First-principles data

Pt (Fm3̄m) by EAM (force field) → polycrystalline longitudinal sound velocity 4.111 km s⁻¹, transverse acoustic velocity v_T in polycrystalline form 1.700 km s⁻¹, Debye temperature Θ_D from the average sound velocity 231.9 K; vs measured: longitudinal speed of sound 4.08 km/s (ultrasonic), transverse speed of sound 1730 m/s (293 K), Debye temperature 229 K (calorimetric, low-temperature limit)
CuAu-ordered In₀.₅Ga₀.₅P by DFT-PBEsol → polycrystalline longitudinal sound velocity 5.334 km s⁻¹, transverse acoustic velocity v_T in polycrystalline form 2.992 km s⁻¹, Debye temperature Θ_D from the average sound velocity 350.5 K
Ti₂CN (P4/mmm) by DFT-PBEsol → polycrystalline longitudinal sound velocity 10.34 km s⁻¹, transverse acoustic velocity v_T in polycrystalline form 6.303 km s⁻¹, Debye temperature Θ_D from the average sound velocity 975.9 K
TiCu₂In (Fm3̄m), on the lattice of TiCu2Al by PET-OMAD-S (machine-learned potential) → polycrystalline longitudinal sound velocity 5.608 km s⁻¹, transverse acoustic velocity v_T in polycrystalline form 2.648 km s⁻¹, Debye temperature Θ_D from the average sound velocity 375.3 K
zinc-blende ZnS (F-43m), at 2.5 GPa by PET-OMAD-S (machine-learned potential) → polycrystalline longitudinal sound velocity 5.488 km s⁻¹, transverse acoustic velocity v_T in polycrystalline form 2.753 km s⁻¹, Debye temperature Θ_D from the average sound velocity 346.8 K; vs measured: ZnS (F-43m) at ambient pressure: transverse speed of sound 2.78 km/s (from the shear modulus and density); ZnS (cubic, F-43m) at ambient pressure: Debye temperature 315 K (300 K); ZnS (sphalerite, F-43m) at ambient pressure: longitudinal speed of sound 5.38 km/s (isotropic polycrystal average)
alpha′-Ag₃In by PET-OMAD-S (machine-learned potential) → polycrystalline longitudinal sound velocity 3.448 km s⁻¹, transverse acoustic velocity v_T in polycrystalline form 1.431 km s⁻¹, Debye temperature Θ_D from the average sound velocity 184.8 K
ZrTiN (Pmn2₁) by DFT-PBEsol → polycrystalline longitudinal sound velocity 7.438 km s⁻¹, transverse acoustic velocity v_T in polycrystalline form 4.149 km s⁻¹, Debye temperature Θ_D from the average sound velocity 572.3 K
ordered YCd₀.₇₅Hg₀.₂₅ (Im3̄m) by DFT-PBEsol → polycrystalline longitudinal sound velocity 3.741 km s⁻¹, transverse acoustic velocity v_T in polycrystalline form 1.945 km s⁻¹, Debye temperature Θ_D from the average sound velocity 221.9 K
AgIr₃ (Pm3̄m) by DFT-PBEsol → polycrystalline longitudinal sound velocity 4.850 km s⁻¹, transverse acoustic velocity v_T in polycrystalline form 2.459 km s⁻¹, Debye temperature Θ_D from the average sound velocity 335.6 K
rock-salt TaC (Fm-3m), at 4 GPa by PET-OMAD-S (machine-learned potential) → polycrystalline longitudinal sound velocity 6.022 km s⁻¹, transverse acoustic velocity v_T in polycrystalline form 3.290 km s⁻¹, Debye temperature Θ_D from the average sound velocity 494.1 K; vs measured: TaC (Fm-3m) at ambient pressure: Debye temperature 489 K (calorimetric, computed per mole of metal atoms only, low-temperature specific heat)
CoTi₃ (P4/mmm) by DFT-PBEsol → polycrystalline longitudinal sound velocity 6.136 km s⁻¹, transverse acoustic velocity v_T in polycrystalline form 3.112 km s⁻¹, Debye temperature Θ_D from the average sound velocity 426.8 K
ordered AlP₀.₅As₀.₅ (P4̄m2), +1% biaxial strain in the (001) plane by DFT-PBEsol → polycrystalline longitudinal sound velocity 6.613 km s⁻¹, transverse acoustic velocity v_T in polycrystalline form 3.743 km s⁻¹, Debye temperature Θ_D from the average sound velocity 443.4 K